Simulation summary

[HSE06] spinel CuCr2S4, pressurized to 1.5 GPa: magnetic moment = 0.76 μ_B/atom; vs observed: CuCr2S4 (normal spinel, Fd-3m) at ambient pressure: saturation moment per atom = 0.654 μB
[HSE06] europium cerium oxide (Eu3CeO4) (space group #38), pressurized to 15 GPa: magnetic moment = 2.87 μ_B/atom
[LDA (VWN)] CoPtCu2 (space group Cmmm): magnetic moment = 0.50 μ_B/atom
[BLYP] chromium vanadium oxide (CrV3O6) (space group #146): magnetic moment = 0.12 μ_B/atom
[GGA-PBE] chromium iron cobalt germanide (CrFeCo4Ge2) (space group #166): magnetic moment = 1.23 μ_B/atom
[GGA-PBEsol] intermetallic MnCo3 (space group #123), +1% biaxial strain parallel to (001): magnetic moment = 2.08 μ_B/atom; vs observed: unstrained Co0.75Mn0.25 (alloy, Fm-3m): saturation moment per atom = 0.5 μB (magnetisation)
[r²SCAN] rock-salt CrN (remark: not the ground state): magnetic moment = 1.46 μ_B/atom
[GGA-PBE] indium gallium copper oxide (InGaCuO4) (space group #160): magnetic moment = 0.14 μ_B/atom